First-principles data

formula  symmetry  case  method  volume [Å³ per atom]  expt.
Na2LiAu3C6  R32, rhombohedral  -  LDA  17.8  -
ordered Cd0.5Hg0.5S0.25Te0.75  P3m1, trigonal  (0001) biaxial strain, ε = -0.5%  PBE0-1/3+SOC  32.1  -
Ta4SnC2Se  P-6m2, hexagonal  +1.5% uniaxial deformation along [1-100]  PET-MAD-S 1.6 (machine-learned potential)  15.3  -
Se  R-3m, rhombohedral  under 2 GPa  r2SCAN+D3(BJ)  24.5  Se (P21/c) at ambient pressure: volume 29.25 Å³/atom (150 K, diffraction)
Ta2WMo6  C2/m, monoclinic  -2% uniaxial deformation along [001]  MACE-MPA-0 (machine-learned potential)  16.1  -
chalcopyrite ZnSiP2  -  (001) biaxial strain, ε = -1.6%  HSE06  18.8  -
TaW4Cr4  I4/mmm, tetragonal  under 3 GPa  r²SCAN  14.1  -
Co2TaSi2  I4/mmm, tetragonal  (100) biaxial strain, ε = +1.2%  PET-OMat-S (machine-learned potential)  12.9  -